Computed values

Sr2Cu2ZrS5(10-1) slab (space group No. 12), outermost layer Cu, subsurface S, from the bulk band edges by DFT-r2SCAN -> EA 4.43 eV
Ca2ScMoO6(010) slab (space group No. 14), outermost layer O, subsurface O and Ca, from the bulk band edges by DFT-HSE06 -> EA 3.80 eV
huntite-type TbFe3(BO3)4(01-12) slab, outermost layer O, subsurface TbBO (out of TbFeB2O2) and O, from the bulk band edges by DFT-HSE06 (remark: 4f levels left out) -> EA 4.04 eV
nine-layer rhombohedral BaRuO3(10-14) slab, outermost layer a half-occupied layer of O, subsurface Ru, from the bulk band edges by DFT-HSE06 -> EA 3.59 eV
rock-salt SrTe (space group Fm-3m), (210) surface, ending in SrTe over SrTe, from the bulk band edges by r2SCAN+rVV10 -> EA 2.65 eV; vs experiment: SrTe (Fm-3m): electron affinity = 2.4 eV (temperature dependence of conductivity and thermionic emission)
SrB2O4(001) slab (space group No. 60), outermost layer O, subsurface B, from the bulk band edges by DFT-HSE06 -> EA 0.42 eV
BaAu2SiTe4(001) slab (space group No. 23), outermost layer AuTe2, subsurface BaSi, from the bulk band edges by DFT-HSE06 -> EA 4.30 eV
Ca4PdO6(10-11) slab (space group No. 167), outermost layer O, subsurface 2 Ca, from the bulk band edges by DFT-HSE06 -> EA 1.31 eV
Sr2Bi2O5(100) slab (space group No. 62), outermost layer O, subsurface Bi, from the bulk band edges by DFT-HSE06 -> EA 2.37 eV
ZnSiAsP(010) slab (space group No. 9), outermost layer ZnAs, subsurface SiP, from the bulk band edges by DFT-HSE06 -> EA 3.81 eV
In4AsP3(001) slab (space group No. 38), outermost layer a half-occupied layer of In, subsurface AsP, from the bulk band edges by r2SCAN+rVV10 -> EA 4.05 eV
Ba3Sn2(001) slab (space group No. 96), outermost layer Ba, subsurface Sn, from the bulk band edges by DFT-HSE06 -> EA 1.49 eV
In2CrTiF8(010) slab (space group No. 2), outermost layer a half-occupied layer of In, subsurface 2 F, from the bulk band edges by DFT-HSE06 -> EA 2.35 eV
CaSiP2(110) slab (space group No. 122), outermost layer P, subsurface CaSi, from the bulk band edges by DFT-r2SCAN -> EA 2.62 eV
K2ReOCl5(100) slab (space group No. 62), outermost layer a half-occupied layer of O2Cl2, subsurface Re, 2 Cl, 2 K, Cl, 2 Cl, Cl, 2 K, 2 Cl, Re and O2Cl2, from the bulk band edges by r2SCAN+rVV10 -> EA 4.61 eV
GdTa3O9(100) slab (space group No. 12), outermost layer 2 Ta, subsurface O, from the bulk band edges by DFT-r2SCAN -> EA 3.55 eV
ullmannite-type IrSbSe(110) slab, outermost layer Se, subsurface Ir2SbSe, from the bulk band edges by DFT-HSE06 -> EA 3.68 eV
cubic MgO2(110) slab, outermost layer O, subsurface Mg2O2, from the bulk band edges by DFT-r2SCAN -> EA 1.70 eV
CdZnS2(001) slab (space group No. 115), outermost layer a half-occupied layer of Cd, subsurface S, from the bulk band edges by DFT-HSE06 -> EA 3.37 eV
defect chalcopyrite MnGa2S4(102) slab, outermost layer S, subsurface MnGa2S3, from the bulk band edges by DFT-HSE06 -> EA 3.55 eV
rhabdophane-type NdPO4(21-30) slab, outermost layer O (out of Nd2P2O2), subsurface NdPO3 (out of NdPO6), O, NdPO2 (out of Nd2P2O2), O, NdPO5 (out of NdPO6) and O, from the bulk band edges by DFT-r2SCAN (remark: 4f levels left out) -> EA 1.84 eV
Rb2HfF6(10-10) slab (space group No. 164), outermost layer Rb, subsurface F, from the bulk band edges by DFT-HSE06 -> EA -0.53 eV
AgSc(SO4)2(001) slab (space group No. 12), outermost layer a half-occupied layer of Ag, subsurface O, from the bulk band edges by DFT-r2SCAN -> EA 2.52 eV
bixbyite In2O3(110) slab, outermost layer In, subsurface 3 O, from the bulk band edges by DFT-HSE06 -> EA 4.36 eV; vs experiment: In2O3 (Ia-3): electron affinity = 4.5 eV
Cu2CdSnTe3S(11-1) slab (space group No. 8), outermost layer a half-occupied layer of Cd, subsurface Te, from the bulk band edges by DFT-HSE06 -> EA 3.94 eV
HfTi3O8(010) slab (space group No. 2), outermost layer O, subsurface O, O, O and Hf, from the bulk band edges by DFT-r2SCAN -> EA 4.77 eV
PtGeSe(021) slab (space group No. 29), outermost layer Se, subsurface Pt, Se, a half-occupied layer of Ge, Pt and Se, from the bulk band edges by DFT-r2SCAN -> EA 4.76 eV
BaMn2F6 (space group P-31m), (10-11) surface, ending in F over F and Mn, from the bulk band edges by DFT-HSE06 -> EA 1.78 eV
Sc6WO12 (space group R-3), (11-20) surface, ending in Sc over O, O, Sc and O, from the bulk band edges by DFT-r2SCAN -> EA 1.67 eV
Ag2GeTe3 (space group Cc), (11-1) surface, ending in half a plane of Ag over Te, from the bulk band edges by DFT-HSE06 -> EA 4.58 eV
SrLaO2(O2) (space group No. 8), (110) facet, outermost layer La, subsurface O, from the bulk band edges by DFT-HSE06 -> EA 1.59 eV
InAsO4·H2O(010) slab (space group No. 2), outermost layer H (out of OH), subsurface O, H, O (out of OH) and In, from the bulk band edges by DFT-r2SCAN -> EA 3.94 eV